Calculations on Sn4S7Se (Pm) with PBE+D3(BJ) yield a cell volume per atom of 23 Å³ per atom.
With PBEsol, we obtain for Sr2MnMoO6 (Fm-3m) (at 2 GPa) a cell volume per atom of 11 Å³ per atom. Experiment gives Sr2MnMoO6 (P21/c) at ambient pressure a volume of 12.81 Å³/atom (diffraction).
With PBE, we obtain for As3In4P (Amm2) a cell volume per atom of 29 Å³ per atom.
With PBEsol, we obtain for AlN (P63/mmc) a cell volume per atom of 8 Å³ per atom. Measurements on AlN (P63mc) find a volume of 10.43 Å³/atom (diffraction).
Calculations on H3AlO3 (P212121) with PBE yield a cell volume per atom of 7 Å³ per atom. When H3AlO3 (P21/c) is measured, the volume is 7.39 Å³/atom (diffraction).
Calculations on LaNiZn2 (Cmmm) (+1.2% axial strain in the [010] direction) with MACE-MPA-0 (machine-learned potential) yield a cell volume per atom of 20 Å³ per atom.
With PET-OMAD-S (machine-learned potential), we obtain for CdMgS2 (R3m) a cell volume per atom of 24 Å³ per atom.
Calculations on Al3As2InP2 (Pmm2) with GFN1-xTB (tight binding) yield a cell volume per atom of 23 Å³ per atom.
With PBEsol, we obtain for NbO5W (I4mm) a cell volume per atom of 18 Å³ per atom.
With PBE, we obtain for PtV3 (Pm-3n) a cell volume per atom of 14 Å³ per atom. When it is measured, the volume is 13.95 Å³/atom (diffraction).
Calculations on AuNiPdSn (P3m1) (ε_biax = -1% in the (11-20) plane) with PBE yield a cell volume per atom of 19 Å³ per atom.
With Stillinger-Weber (force field), we obtain for CdHgTe2 (P-4m2) (under 1 GPa) a cell volume per atom of 33 Å³ per atom.